{"compound": "chalcopyrite CdSiP₂", "method": "r2SCAN+rVV10", "volume [Å³ per atom]": 21.1}
{"compound": "Cu₂CoO₃", "space_group": "Cmc2₁", "method": "r2SCAN", "volume [Å³ per atom]": 11.2, "experimental value": "Cu2CoO3 (Pmmn): volume = 9.98 Å³/atom (diffraction)"}
{"compound": "LiBaSb", "space_group": "P6̄m2", "method": "r2SCAN", "volume [Å³ per atom]": 32.3, "experimental value": "LiBaSb (P63/mmc): volume = 31.22 Å³/atom (293 K, diffraction)"}
{"compound": "ReO₃", "space_group": "Pmmm", "method": "PBEsol", "volume [Å³ per atom]": 13.8, "experimental value": "ReO3 (Pm-3m): volume = 13.02 Å³/atom (diffraction)"}
{"compound": "spinel Co₂TiO₄", "space_group": "Fd3̄m", "method": "r2SCAN+U+rVV10", "volume [Å³ per atom]": 10.7}
{"compound": "LiCuFe₂Te₄", "space_group": "I4̄2m", "method": "r2SCAN", "volume [Å³ per atom]": 26.9}
{"compound": "FeBr₂F", "space_group": "C2/c", "method": "r2SCAN+U+rVV10", "volume [Å³ per atom]": 22.7}
{"compound": "Ba2ScUO6", "space_group": "Fm-3m", "method": "PBE", "volume [Å³ per atom]": 15.7}
{"compound": "Tl₂CuNiFeS₄", "space_group": "P4₂22", "method": "HSE06+D3", "volume [Å³ per atom]": 22.0}
{"compound": "NpGeSi", "space_group": "Cc", "method": "r2SCAN", "volume [Å³ per atom]": 20.5}
{"compound": "PaRh₆As₄", "space_group": "P6̄m2", "method": "r2SCAN", "volume [Å³ per atom]": 15.7}
{"compound": "CaAu2Al", "space_group": "P63/mmc", "method": "r2SCAN", "volume [Å³ per atom]": 21.2}